## Sr2HgB2O6 in R-3m
DFT (PBEsol) results
remark: doubtful
hole effective mass mh* harmonically averaged over directions: 1.249 m0

## bcc Fe, -3.6% strain applied along the [001] axis
DFT (r2SCAN) results
net spin moment: 2.64 μ_B/atom
measured: unstrained Fe (Im-3m): saturation moment per atom = 2.22 μB (bulk)

## alpha-PbCsI3
DFT (r2SCAN) results
atomic volume: 51.2 A^3/atom
measured: PbCsI3 (Pnma): volume = 47.46 Å³/atom (295 K, diffraction)

## 3R-WS2 in R3m
r2SCAN+D3(BJ) results
atomic volume: 18.0 A^3/atom
measured: volume = 17.74 Å³/atom (diffraction)

## SnGeSi2O8 in P1, +1.5% biaxial strain in the (001) plane
DFT (r2SCAN) results
atomic volume: 17.1 A^3/atom

## ordered WS1.25Se0.75 in Cm, Cm configuration, 40% heteroatomic pairs
DFT (PBE) results
remark: doubtful: it includes the strain energy of another functional's geometry
energy relative to the Cm ordering with 35% unlike pairs: -3.494 meV/atom

## anatase TiO2, -1% isotropic strain within the (001) plane
GFN1-xTB (tight binding) results
atomic volume: 10.1 A^3/atom
measured: unstrained TiO2 (I41/amd): volume = 12.01 Å³/atom (diffraction)

## L10 PdZn in P4/mmm, -1% uniaxial strain along [100]
MACE-MPA-0 (machine-learned potential) results
E_strain: 0.429 meV/atom
uniaxial stress (+ tensile, − compressive): -0.999 GPa

## HfSiO4 in P-6m2, -2% biaxial strain in the (10-10) plane
DFT (PBEsol) results
E_strain: 6.214 meV/atom
average in-plane stress (tensile positive): -2.125 GPa

## TiWO4 in P21/c, +1% strain applied along the [100] axis
PET-OMat-S (machine-learned potential) results
atomic volume: 11.6 A^3/atom

## MgO in Fm-3m, at 6 GPa
PBE0@PBE results
calculated band-gap energy: 7.68 eV
measured: MgO (Fm-3m) at ambient pressure: band gap = 7.7 eV (direct, optical)

## ordered CsI0.5Br0.5 in Fm-3m
DFT (r2SCAN) results
GH: 6.62 GPa
modulus of elasticity (Hill average): 17.06 GPa
elastic constant C11: 26.29 GPa
elastic constant C12: 6.99 GPa
elastic constant C44: 5.12 GPa

## CuAu7 in C2/m, +2% isotropic strain within the (100) plane
EAM (force field) results
E_strain: 5.297 meV/atom
average in-plane stress (tensile positive): 2.730 GPa

## AlInSc3N5 in R3m, +3.6% isotropic strain within the (0001) plane
DFT (LDA) results
unit-cell edge length a: 3.232 angstrom
unit-cell parameter c: 37.04 angstrom
volumetric mass density: 5.153 g cm⁻³
average distance from each atom to its closest neighbor: 2.220 angstrom
distance from nitrogen to the closest atom in its first coordination shell: 2.169 angstrom
longest N bond length in the first coordination shell: 2.302 angstrom

## ordered Sn0.25Si0.75O2 in C2
revTPSS results
remark: doubtful: it includes the strain energy of another functional's geometry
E_form: -2.46 eV per atom

## TaTiGe2 in Pmm2, lattice parameters set to TiTaSi2 values
DFT (r2SCAN) results
average DOS within approximately ±0.2 eV of the Fermi level: 0.472 states/eV per atom
mean Fermi velocity ⟨vF⟩: 5.793 10⁵ m/s